DFT results

Task: estimate the DFT (PBEsol) result for TiTa6 (R-3, #148).
Answer: D(E) averaged from about 0.2 eV below to about 0.2 eV above EF 1.516 states/eV per atom

Task: estimate the PBE+D3(BJ) result for CrVS4 (P-6m2) (-1.5% biaxial strain in the (0001) plane).
Answer: D(E) averaged from about 0.2 eV below to about 0.2 eV above EF 0.379 states/eV per atom, spin polarisation in the vicinity of the Fermi level -12.16 %, max. atomic spin moment ms 0.461 μB, E_strain 6.393 meV atom⁻¹ and average in-plane stress (σxx + σyy)/2 (tensile > 0) -3.890 GPa

Task: estimate the DFT (PBEsol) result for titanium(III) nitride (TiN).
Answer: D(E) averaged from about 0.2 eV below to about 0.2 eV above EF 0.418 states/eV per atom and avg. Fermi velocity vF 7.148 10⁵ m/s

Task: estimate the DFT (PBE) result for Fe6GaSn (P4/mmm) (at 10 GPa).
Answer: D(E) averaged from about 0.2 eV below to about 0.2 eV above EF 0.519 states/eV per atom, spin polarisation in the vicinity of the Fermi level -61.93 % and max. atomic spin moment ms 2.314 μB

Task: estimate the WC result for In3NPSb (P3m1, #156).
Answer: D(E) averaged from about 0.2 eV below to about 0.2 eV above EF 0.196 states/eV per atom

Task: estimate the LDA (VWN) result for TaNb2N3 (Immm, #71) (at 4 GPa).
Answer: D(E) averaged from about 0.2 eV below to about 0.2 eV above EF 0.455 states/eV per atom

Task: estimate the PBE+D3(BJ) result for Cu2Al3 (Immm, #71).
Answer: D(E) averaged from about 0.2 eV below to about 0.2 eV above EF 0.349 states/eV per atom

Q: What does DFT (PBEsol) give for ordered Zr0.5Ti0.5Si (Pmn21, #31) (-4.5% uniaxial strain along [010], other dimensions held) (remark: doubtful: the average over energy may be far from the value at the Fermi level itself, and can even change the other way)?
A: The D(E) averaged from about 0.2 eV below to about 0.2 eV above EF is 0.283 states/eV per atom.

Task: estimate the DFT-LDA result for ZrMoN2 (P-6m2) (+1% biaxial strain in the (0001) plane, other dimensions held).
Answer: D(E) averaged from about 0.2 eV below to about 0.2 eV above EF 0.558 states/eV per atom and avg. Fermi velocity vF 2.696 10⁵ m/s

Q: What does rev-vdW-DF2 give for Pt3SeS5 (P3m1, #156) (+1.5% biaxial strain in the (0001) plane) (remark: doubtful)?
A: The D(E) averaged from about 0.2 eV below to about 0.2 eV above EF is 0.087 states/eV per atom.

Q: What does MS2 give for TiTaGe2Si2 (F222)?
A: The D(E) averaged from about 0.2 eV below to about 0.2 eV above EF is 0.278 states/eV per atom.

Q: What does SCAN give for PdCoSi2 (Pmc21)?
A: The D(E) averaged from about 0.2 eV below to about 0.2 eV above EF is 0.269 states/eV per atom.

Q: What does DFT (r2SCAN) give for EuRh2As2 (I4/mmm, #139) (on the lattice of EuFe2As2) (remark: doubtful)?
A: The D(E) averaged from about 0.2 eV below to about 0.2 eV above EF is 0.658 states/eV per atom and the spin polarisation in the vicinity of the Fermi level is 19.91 %.

Task: estimate the optB88-vdW result for TiSi2C2Sn (Imm2, #44).
Answer: D(E) averaged from about 0.2 eV below to about 0.2 eV above EF 0.495 states/eV per atom, spin polarisation in the vicinity of the Fermi level -4.05 % and max. atomic spin moment ms 0.681 μB

Task: estimate the DFT (r2SCAN) result for Cs2TaPAs (Immm, #71) (remark: doubtful).
Answer: D(E) averaged from about 0.2 eV below to about 0.2 eV above EF 0.662 states/eV per atom

Task: estimate the DFT (PBE) result for Zn2InAs (P63/mmc, #194) (at 2 GPa).
Answer: D(E) averaged from about 0.2 eV below to about 0.2 eV above EF 0.388 states/eV per atom

Q: What does MS2 give for AgPd (P3m1, #156) (+2.4% biaxial strain in the (11-20) plane)?
A: The D(E) averaged from about 0.2 eV below to about 0.2 eV above EF is 0.751 states/eV per atom and the avg. Fermi velocity vF is 4.449 10⁵ m/s.

Measurements on unstrained LaMnSi2 (Cmcm) find an ordered moment of 2.07 μB (for Mn, 2 K, neutron powder diffraction).
Task: estimate the SCAN result for LaMnSi2 (Cmcm, #63) (-2% biaxial strain in the (100) plane).
Answer: D(E) averaged from about 0.2 eV below to about 0.2 eV above EF 0.287 states/eV per atom, spin polarisation in the vicinity of the Fermi level -16.01 % and max. atomic spin moment ms 2.171 μB

Q: What does DFT (PBEsol) give for Ir3Co7 (P3m1, #156)?
A: The D(E) averaged from about 0.2 eV below to about 0.2 eV above EF is 1.042 states/eV per atom, the spin polarisation in the vicinity of the Fermi level is -19.36 % and the max. atomic spin moment ms is 1.640 μB.

Task: estimate the DFT-LDA result for CaGe (Cmcm, #63).
Answer: D(E) averaged from about 0.2 eV below to about 0.2 eV above EF 0.430 states/eV per atom and avg. Fermi velocity vF 4.285 10⁵ m/s

Task: estimate the DFT (PBE) result for fluorite-type cobalt disilicide (Fm-3m, #225).
Answer: D(E) averaged from about 0.2 eV below to about 0.2 eV above EF 0.354 states/eV per atom and avg. Fermi velocity vF 7.290 10⁵ m/s

Q: What does DFT (PBEsol) give for W3Cr5 (Cmm2)?
A: The D(E) averaged from about 0.2 eV below to about 0.2 eV above EF is 0.704 states/eV per atom.

Task: estimate the DFT-LDA result for MoPtSi (I4mm) (on the lattice of MoGeSi).
Answer: D(E) averaged from about 0.2 eV below to about 0.2 eV above EF 0.856 states/eV per atom and avg. Fermi velocity vF 3.950 10⁵ m/s

Task: estimate the revPBE result for ZrWNbC3 (P3m1, #156).
Answer: D(E) averaged from about 0.2 eV below to about 0.2 eV above EF 0.358 states/eV per atom